NaLiS2 in P3m1, +0.75% biaxial strain in the (0001) plane / PET-OMat-S (machine-learned potential) / cell volume per atom: 20.0 Å³/atom
cubic Fe in Fm-3m, +4.5% biaxial strain in the (110) plane / DFT-PBE (remark: doubtful) / cell volume per atom: 12.1 Å³/atom [lab value: unstrained Fe (Fm-3m): volume = 11.58 Å³/atom (diffraction)]